Compound & Symmetry & Case & measured & Theory & Remark & Volume [Å³ per atom] \\
\hline
Cs$_2$SiF$_6$ & Fm$\bar{3}$m, No. 225 & - & volume 19.52 Å³/atom (diffraction) & SevenNet-0 (machine-learned potential) & - & 21 \\
Sn2GeSi & P-4m2 & +0.5% biaxial strain in the (001) plane & - & MACE-MPA-0 (machine-learned potential) & - & 28 \\
ordered In$_{0.75}$Al$_{0.25}$P$_{0.75}$As$_{0.25}$ & Aem2, No. 39 & - & - & DFT-PBEsol & - & 25 \\
VTa$_2$NbN$_4$ & P3m1, No. 156 & at 1.5 GPa & - & PET-OMAD-S (machine-learned potential) & - & 12 \\
cubic KLaNbO₆Ti & F4̄3m, No. 216 & - & - & PET-OMAD-S (machine-learned potential) & - & 12 \\
Hf$_2$RuNi & P4/mmm, No. 123 & -1% biaxial strain in the (001) plane & - & DFT-PBE & - & 17 \\
YIn$_3$O$_6$ & R3, No. 146 & - & - & PET-OMat-S (machine-learned potential) & - & 14 \\
LaSi$_2$TaO$_8$ & I$\bar{4}$m2, No. 119 & at 2.5 GPa & - & DFT-PBE & - & 12 \\
GeS & R3m & -0.75% biaxial strain in the (0001) plane & unstrained GeS (Pnma): volume 20.54 Å³/atom (diffraction) & PET-OMat-S (machine-learned potential) & doubtful: it relaxed to a cell whose proportions differ from the given one's by over 8% & 21 \\
ordered NbAs$_{0.25}$P$_{0.75}$ & C2, No. 5 & -0.8% biaxial strain in the (001) plane & - & DFT-PBEsol & - & 16 \\
Li$_2$TaSbO$_6$ & R3, No. 146 & +1% biaxial strain in the (0001) plane & - & PET-OMAD-S (machine-learned potential) & - & 11 \\
Sn$_2$CdO$_3$ & P4/nmm, No. 129 & - & - & rev-vdW-DF2 & - & 19 \\